AsCd<sub>2</sub>CsKP [#12] | vdW-DF2 | calculated band gap: 0.00 eV
Ta2WVP4 [P-6m2] | HSE | calculated band gap: 0.00 eV
vanadium tungsten carbide (V<sub>4</sub>WC<sub>4</sub>) [#87] | HSEsol+SOC | calculated band gap: 0.00 eV
magnesium yttrium rhodium silicide (Mg<sub>3</sub>Y<sub>3</sub>RhSi<sub>2</sub>) [#189] | SCAN | calculated band gap: 0.00 eV
FInMoO<sub>4</sub> [#12], at 6 GPa | r²SCAN | calculated band gap: 4.09 eV
BeCd3Se4 [P-43m] | PBEsol+D3(BJ) | calculated band gap: 1.21 eV
Ba<sub>4</sub>GeSi [#166] | r2SCAN0 (remark: doubtful) | calculated band gap: 1.14 eV
alpha-Bi<sub>2</sub>O<sub>5</sub>Se, +3% biaxial strain in the (001) plane | HSE06+D3(BJ) | calculated band gap: 4.18 eV
SnO<sub>2</sub> (stannic oxide) [#4] | GGA-PBEsol | calculated band gap: 2.11 eV; vs observed: SnO2 (rutile, P42/mnm): band gap = 3.8 eV (powder, UV-vis-NIR diffuse reflectance)
AlTaO<sub>4</sub> (aluminium tantalate) [#12] | HSE | calculated band gap: 5.81 eV
ZrRu4Al3 [P4/mmm] | HSE | calculated band gap: 0.00 eV
rhombohedral boron monosulfide | rev-vdW-DF2 | calculated band gap: 1.95 eV; vs observed: optical gap = 3.1 eV (rhombohedral (r-BS), powder, absorption onset at 400 nm, p-type, UV-vis absorption)
AgF2H [P63/mmc], +4.5% shear strain between [1-100] and [0001] | r2SCAN+D3(BJ) | calculated band gap: 2.00 eV
Ag3AuCu2Sn2 [Amm2] | HSE | calculated band gap: 0.00 eV
Al<sub>3</sub>Bi<sub>3</sub>Cd<sub>3</sub>S<sub>2</sub>Se [#8] | r2SCAN+D4+SOC | calculated band gap: 0.00 eV
Ag2AlIn [R3m] | LDA | calculated band gap: 0.00 eV